First-principles data

When the (100) surface of CsPbBr3 (I4/mcm) (4.0 Å film) is calculated with GGA-PBE, the E_vac − E_VBM is 5.42 eV. In the lab, CsPbBr3 (orthorhombic perovskite, Pnma) shows an ionisation energy of 5.61 eV (film, UPS).

We ran DFT-LDA on La3Si2 (P4/mbm) and found that its N(E) within ~0.4 eV of EF is 1.039 states/eV per atom.

We ran PET-OMat-S (machine-learned potential) on an Au(110) slab (13.0 Å thick film) and found that its specific surface energy is 0.84 J m-2. Experiment gives Au (fcc, Fm-3m) a mean surface energy of 1.4 J/m² (solid surface tension).

We ran DFT-LDA on a neutral Ge vacancy in rhombohedral CdZnSnGeO6 (R3) (40 atoms per supercell) and found that its cell spin magnetic moment is 4 μ_B and its largest local magnetic moment (spin contribution) is 0.538 μ_B.

When Hg on the Al site in monoclinic In2AlAsSb2 (Cm) (1 out of 5) is calculated with DFT-LDA, the substitutional energy is 0.91 eV.

We ran GGA-PBEsol on ilmenite-type NaNbO3 (R-3) and found that its volume is 12.8 Å³ per atom. In experiments on it, the volume is 12.83 Å³/atom (diffraction).

We ran GGA-PBE on P on the Te site (3-fold site) in a sheet of Sb2Te3 (with 8.33% phosphorus) (remark: doubtful) and found that its workfunction is 4.99 eV.

When orthorhombic LaCu3Ni2 (Cmmm) is calculated with DFT-LDA, the volume is 14.1 Å³ per atom.

When an orthorhombic MgZn2O3(010) slab (Imm2) (4.8 Å thick film) is calculated with r²SCAN, the E_vac − E_VBM is 6.01 eV.

When an orthorhombic TaWMo(010) slab (Amm2) (4.5 Å thick film) is calculated with GGA-PBEsol, the specific surface energy is 3.18 J m-2.

We ran GGA-PBE on an orthorhombic perovskite SrZrO3(001) slab (Pnma) (5.8 Å thick film) (remark: doubtful: it includes the strain energy of another functional's geometry) and found that its specific surface energy is 1.10 J m-2.

When TiWCN (P3m1) is calculated with GGA-PBE, the magnetization M is 0.21 μ_B/atom.